Computed values

We ran r2SCAN0 on Rb₄HCl₃ (No. 221) and found that its calculated energy gap is 5.3 eV.

We ran rMS-RPBEl on MoAs (No. 187) (uniaxial ε_[0001] = -3%, ε⊥ = 0) and found that its ρλ figure of merit for basal-plane transport is 13.37 10⁻¹⁶ Ω m², its (ρλ)_c is 10.24 10⁻¹⁶ Ω m², its energy relative to the unstrained structure is 20.07 meV/atom and its uniaxial normal stress (compression negative) is -13.65 GPa.

When ThCr2Si2-type LaCo₂P₂ (under 2 GPa) is calculated with r²SCAN, the lattice parameter along the a axis is 3.791 Å, the c-axis lattice parameter is 10.91 Å, the ρ is 6.750 g/cc, the mean nearest-neighbour (NN) spacing is 2.382 Å, the shortest P–X distance (X in the first shell) is 2.194 Å and the distance from P to its farthest first-shell neighbor is 2.194 Å. Measurements on LaCo2P2 (I4/mmm) at ambient pressure find a = 3.815, c = 11.04 Å.

When ordered Mg₀.₅Hg₀.₅Se₀.₂₅Te₀.₇₅ (No. 115) is calculated with HSE, the lowest zone-center optical phonon frequency (negative if imaginary) is 24.90 cm^-1.

We ran r²SCAN on Ag₃SF (No. 146) and found that its harmonic average of the effective mass of holes over crystal directions is 1.049 m0.

We ran GGA-PBEsol on Cd₂HgSe₃ (No. 9) (-0.75% isotropic strain within the (001) plane) and found that its lowest zone-center optical phonon frequency (negative if imaginary) is 24.77 cm^-1.

When TiCu2Al (Fm-3m) (+1% biaxial strain in the (110) plane) is calculated with EAM (force field), the average volume per atom is 15 A^3/atom. Experiment gives unstrained TiCu2Al (Fm-3m) a volume of 13.66 Å³/atom (diffraction).

When Fe₂As₂O₇ (No. 12) (constrained to the Fe₂P₂O₇ lattice) is calculated with GGA-PBEsol (remark: doubtful), the mean nearest-neighbour (NN) spacing is 1.748 Å and the average distance from the As site to its 4 nearest neighbors is 1.701 Å.

We ran r2SCAN+D3(BJ)-ATM on rock-salt CaO (Fm-3m) (+0.8% biaxial strain in the (111) plane) (remark: without LO-TO splitting) and found that its highest optical phonon frequency at Γ is 283 cm^-1. In the lab, unstrained CaO (Fm-3m) shows a highest zone-centre phonon of 311 cm⁻¹.

We ran HSE on CaLa₂Se₃ (No. 164) and found that its average volume per atom is 28 A^3/atom.

We ran GGA-PBEsol on ordered Ta₀.₅Nb₀.₅N (No. 36) and found that its Voigt–Reuss–Hill shear modulus is 242.0 GPa, its Hill-averaged Young's modulus is 590.4 GPa, its polycrystalline Poisson's ratio ν (Hill average) is 0.220, its polycrystalline longitudinal elastic wave velocity vl is 7.566 km/s, its transverse elastic wave velocity in the polycrystal is 4.535 km/s and its Debye temperature from elastic constants is 679.0 K.

We ran GGA-PBEsol on TiPdGe (No. 189) (-1% [112̄0] uniaxial strain) and found that its density of electronic states g(E) within roughly 0.2 eV on either side of the Fermi level is 0.564 states/eV per atom, its energy relative to the unstrained structure is 0.855 meV/atom and its uniaxial normal stress (compression negative) is -1.621 GPa.

When HgCdSTe (R3m) is calculated with GGA-PBEsol, the formation enthalpy is -0.3 eV atom⁻¹.

When Hg3ZnS2Se2 (Cmm2) is calculated with PET-OMAD-S (machine-learned potential), the formation enthalpy is -0.3 eV atom⁻¹.

We ran HSE on Cu₂In₂B (No. 71) and found that its average volume per atom is 16 A^3/atom.

When Ba₃In₂O₆ (No. 139) (applied [110]–[001] shear of +3%) is calculated with HSE, the lowest zone-center optical phonon frequency (negative if imaginary) is 57.53 cm^-1.